DFT results

Calculations on rhombohedral ordered Mg0.6Hg0.4S0.2Te0.8 (No. 160) with PET-OMat-S (machine-learned potential) yield an atomic volume of 33 Å^3/atom. Calculations on cubic Pb2FeNbO6 (No. 225) with PET-OMat-S (machine-learned potential) (remark: not the ground state) yield an atomic volume of 13 Å^3/atom. Calculations on orthorhombic Ti7W5 (No. 65) with PBEsol yield an atomic volume of 16 Å^3/atom. With r2SCAN, we obtain for tetragonal V2Si (No. 139) an atomic volume of 13 Å^3/atom. Experiment gives unstrained Mg2PN3 (Cmc21) a volume of 10.87 Å³/atom (diffraction). With PBEsol, we obtain for Mg2PN3 (Cmc21) (-1.2% biaxial strain in the (100) plane) an atomic volume of 11 Å^3/atom. With r2SCAN, we obtain for tetragonal CsRb2ReO4 (No. 82) an atomic volume of 22 Å^3/atom. With PET-OMat-S (machine-learned potential), we obtain for RhPt7 (Fm-3m) an atomic volume of 15 Å^3/atom. With MACE-MPA-0 (machine-learned potential), we obtain for hexagonal Ta3RhFe2Al3 (No. 189) an atomic volume of 15 Å^3/atom. Calculations on Sc5In3 (C2/m) with PBEsol yield an atomic volume of 23 Å^3/atom. With PBEsol, we obtain for tetragonal Y2AgCd (No. 123) (biaxially strained by +1.2% in the (001) plane) an atomic volume of 24 Å^3/atom. With r2SCAN+D3(BJ), we obtain for tetragonal VNO5 (No. 129) an atomic volume of 10 Å^3/atom. With LDA, we obtain for 2H-tungsten ditelluride (pressurized to 4 GPa) an atomic volume of 22 Å^3/atom. With r2SCAN, we obtain for triclinic In2Ga2Sn3 (No. 2) an atomic volume of 26 Å^3/atom. Calculations on triclinic Mg3Zr2TaZn3Sn3 (No. 2) (P-1 site ordering, fraction of unlike pairs = 67%) with r2SCAN yield an atomic volume of 19 Å^3/atom. With SevenNet-l3i5 (machine-learned potential), we obtain for cubic PrAg7O12 (No. 204) an atomic volume of 13 Å^3/atom. Calculations on orthorhombic Lu3AlO6 (No. 36) (biaxially strained by +3.6% in the (100) plane) with HSE06 yield an atomic volume of 13 Å^3/atom. Calculations on triclinic BeCu2SiTeSe3 (No. 1) (P1 site ordering, fraction of unlike pairs = 50%) with PET-OMat-S (machine-learned potential) yield an atomic volume of 22 Å^3/atom. With LDA, we obtain for SnGe3 (P-4m2) an atomic volume of 25 Å^3/atom. With PBEsol, we obtain for ilmenite-type zinc metagermanate an atomic volume of 10 Å^3/atom. With HSE06, we obtain for trigonal Hf2ZrSiC4 (No. 156) (P3m1 site ordering, fraction of unlike pairs = 30%) an atomic volume of 15 Å^3/atom. Calculations on Lu5HfN6 (C2/m) with r2SCAN yield an atomic volume of 13 Å^3/atom. With HISS, we obtain for Nb7Ru (Im-3m) an atomic volume of 17 Å^3/atom. Calculations on Ca3RhCu (P21/m) (-0.8% biaxial strain in the (100) plane) with MACE-MPA-0 (machine-learned potential) yield an atomic volume of 25 Å^3/atom. With PBEsol, we obtain for orthorhombic RuPd3Ir2Si3 (No. 38) an atomic volume of 14 Å^3/atom.